{"formula": "rubidium iodide RbI", "sg": "No. 216", "experimental value": "RbI (Fm-3m): density 3.554 g/cm³", "xc": "r2SCAN", "mass per unit volume [g/cm3]": 2.468, "mean NN distance [Å]": 3.594, "length of lattice vector a [Å]": 8.299, "min. NN distance for Rb [Å]": 3.594}
{"formula": "stannite-type Cu2ZnSiTe4", "case": "(100) in-plane biaxial strain of -2.4%", "xc": "PET-OMat-S+D3(BJ) (machine-learned potential)", "mean atomic volume [Å^3/atom]": 25.5}
{"formula": "periclase (MgO)", "case": "under biaxial strain of +3.6% in the (110) plane, other dimensions fixed", "xc": "r2SCAN", "mean NN distance [Å]": 2.136, "d_min(Mg–first shell) [Å]": 2.136, "maximum first-shell Mg–neighbour separation r_max [Å]": 2.173}
{"formula": "tetragonal PbO", "case": "under uniaxial strain of +0.8% in the [100] direction", "experimental value": "unstrained PbO (P4/nmm): volume 19.64 Å³/atom (2 K, diffraction)", "xc": "rVV10", "mean atomic volume [Å^3/atom]": 20.8}
{"formula": "Ba3GeS5", "sg": "No. 215", "xc": "PBEsol+D3", "orientationally averaged effective hole mass (harmonic average) [m_e]": 0.834}
{"formula": "Sc4Se3SCl4", "sg": "No. 42", "case": "(001) in-plane biaxial strain of +2%", "xc": "r2SCAN+D3(BJ)", "E(ε) − E(0) [meV per atom]": 7.827, "mean in-plane stress (negative in compression) [GPa]": 2.503}
{"formula": "intermetallic Ti4AlAg3", "sg": "No. 139", "xc": "r2SCAN", "mean atomic volume [Å^3/atom]": 16.6}
{"formula": "Sr2CdO3", "sg": "Immm", "xc": "evGW0@r2SCAN", "calculated energy band gap [eV]": 3.37}